When Cs2TlI3 in Immm is calculated with HSE06, the volume is 54.5 Å³/atom.

We ran HSE06 on AlMg2SbN4 in Pmn2_1 and found that its volume is 12.5 Å³/atom.

When Zn4Pt4RhIr3Sc4 in P-43m is calculated with r2SCAN, the volume is 15.3 Å³/atom.

Experimentally, unstrained Cr2Ti (P63/mmc) has a volume of 14.05 Å³/atom (diffraction). When C14 Cr2Ti in P6_3/mmc ((10-10) biaxial strain, ε = -2.25%) is calculated with CHGNet 0.3.0 (machine-learned potential), the volume is 13.3 Å³/atom.

Experiment gives unstrained SnO2 (P42/mnm) a volume of 11.91 Å³/atom (diffraction). We ran PET-MAD-S 1.6 (machine-learned potential) on tetragonal rutile tin(IV) oxide (-0.8% [110] uniaxial strain) and found that its volume is 12.0 Å³/atom.

We ran HISS on Rh2CoFe5 in I4/mmm ((001) biaxial strain, ε = -0.75%) and found that its volume is 12.9 Å³/atom.

When WNbS2Se2 in Pm ((001) biaxial strain, ε = -0.8%) is calculated with r²SCAN+D3(BJ), the volume is 19.7 Å³/atom.

When ordered TiI1.5Br1.5 in Amm2 is calculated with rev-vdW-DF2, the volume is 31.7 Å³/atom.

Measurements on K2PtBr6 (Fm-3m) find a volume of 30.80 Å³/atom (diffraction). We ran PBEsol on dipotassium hexabromoplatinate in P4/mnc and found that its volume is 29.6 Å³/atom.

We ran PBEsol on AuMo4GeC2 in P-6m2 and found that its volume is 13.4 Å³/atom.

When CdHg3STe3 in Pmm2 is calculated with PET-OMAD-S (machine-learned potential), the volume is 31.9 Å³/atom.

We ran r²SCAN+D3(BJ) on C8H6N2O2Te4 in P-1 ((010) biaxial strain, ε = -1.5%) and found that its volume is 14.3 Å³/atom.

As measured, unstrained VNaS2 (R3m) has a volume of 16.98 Å³/atom (diffraction). When P3-type VNaS2 (-2% [11-20] uniaxial strain) is calculated with PBEsol (remark: not the ground state), the volume is 17.6 Å³/atom.

When ZrTa4 in I4/m is calculated with EAM (force field), the volume is 18.8 Å³/atom.

We ran r²SCAN+D3(BJ) on Ba3GeAlSn2 in Imm2 and found that its volume is 34.4 Å³/atom.

We ran PBEsol on In7N2PAs4 in Imm2 (at a pressure of 4.5 GPa) and found that its volume is 22.3 Å³/atom.